r²SCAN+rVV10 predicts that MgIn2SnP4 in P-42m has a total magnetic moment per atom of 0.00 μ_B/atom.
r²SCAN+rVV10 predicts that KTiNi5Te2 (potassium titanium nickel telluride) in P4/mmm has a heat of formation of -0.43 eV atom⁻¹.
r²SCAN+D4 predicts that YCl2 (yttrium chloride) in C2/m (remark: the magnetic order is undecided) has a total magnetic moment per atom of 0.07 μ_B/atom.
DFT (r2SCAN) predicts that LuCrC2 (lutetium chromium carbide) in P63/mmc has a largest atomic magnetic moment of 1.42 Bohr magnetons, a saturation magnetic polarisation Js of 0.00 T, an absolute DOS spin polarization at EF of 0.0 % and an energy of the lowest non-ferromagnetic order relative to the ferromagnetic state of -90 meV per magnetic atom.
DFT (PBEsol) gives Ba2Ge3Te in P21/m a total magnetic moment per atom of 0.00 μ_B/atom.
at 0 K, PBEsol predicts that PbHfO3 in R3c has a largest clamped electro-optic coefficient of 12.82 pm/V, a maximum clamped electro-optic figure of merit n³r of 189.9 pm/V and a maximum ratio of clamped n³r to the dielectric constant in the field direction of 3.77 pm/V.
DFT (PBE) gives 1T-IrTe2 a charge-current spin polarization Pj (majority spin positive) of 0.0 % and an average basal-plane plasma frequency ωpl of 5.14 eV.
linear response in PBEsol predicts that Ti6PtTe in Pm-3 has an electron-phonon coupling strength of 0.35.
HSE06, on the structure from r²SCAN, of the electrons alone, at long wavelengths predicts that BiTaOF6 in P21 has a birefringence Δn calculated with HSE06 of 0.174 and a refractive index n (HSE06) of 1.643.
r²SCAN+rVV10 gives Ba2P7Cl in P21/m a computed VBM–CBM gap of 1.60 eV.
r²SCAN+rVV10 gives BS in P42/m a total magnetic moment per atom of 0.00 μ_B/atom.
hybrid DFT (HSE06) predicts that Cs3Nb(O2)4 in I-42m has a computed VBM–CBM gap of 4.67 eV.
r²SCAN with spin-orbit coupling gives BiSe2 (bismuth selenide) in C2/m an E_inv (r2SCAN, negative for inverted bands) of 0.47 eV.
DFT (r2SCAN) gives Ta6NbGe (tantalum niobium germanide) in Pmm2 a calculated density of 14.63 g/cc, an energy above the lowest-energy combination of other phases of 43 meV/atom, a cohesive energy Ec of 7.40 eV atom⁻¹ and a density of states at the Fermi level of 0.81 per eV per atom.
r²SCAN, from the optical spectrum predicts that Li2RhCu in Pmmm (wavelength: 633, thickness: 10) has a Drude plasma frequency of 5.67 eV.
DFT (PBEsol) predicts that NbGeSb in P4/nmm has a charge-current spin polarization Pj (majority spin positive) of 0.0 % and a largest plasma frequency divided by the smallest of 1.04.
DFT (r2SCAN) gives Ca3Y2Sc3Al4 intermetallic in P4/mmm a largest atomic magnetic moment of 0.06 Bohr magnetons, a saturation magnetic polarisation Js of 0.03 T, an absolute DOS spin polarization at EF of 4 % and an energy of the lowest non-ferromagnetic order relative to the ferromagnetic state of 6.9 meV per magnetic atom.
Measurements on GaTe (P63/mmc) find a highest zone-centre phonon of 287 cm⁻¹ (by Raman spectroscopy, on a film). r²SCAN+rVV10 predicts that hexagonal GaTe in P63/mmc (remark: without LO-TO splitting) has a maximum zone-center phonon frequency (no LO-TO splitting) of 288 cm⁻¹.
DFT (PBEsol) predicts that LiAlSi (lithium aluminum silicide) in P4/nmm has a calculated density of 1.97 g/cc and a density of states at the Fermi level of 0.19 per eV per atom.
r²SCAN+rVV10 gives Cs2SrCl4 (cesium strontium chloride) in I4/mmm an atomic volume of 31.4 A^3/atom.
r²SCAN+D4 predicts that NbCBr in Pmmn has a calculated density of 4.98 g/cc, an energy above the lowest-energy combination of other phases of 264 meV/atom and a density of states at the Fermi level of 0.00 per eV per atom.
r²SCANh predicts that ordered Sn0.5Ge0.5P2 in Pnma has an atomic volume of 24.2 A^3/atom.
r²SCAN+rVV10 gives PbI2 (lead iodide) in C2/m a lowest zone-centre optical mode frequency of 20 cm⁻¹, a maximum zone-center phonon frequency with LO-TO splitting of 118 cm⁻¹ and a smallest eigenvalue of the total (electronic + ionic) static dielectric tensor of 14.78.
r²SCAN+rVV10 predicts that MgInSiSe3 in P-31m has an atomic volume of 25.8 A^3/atom.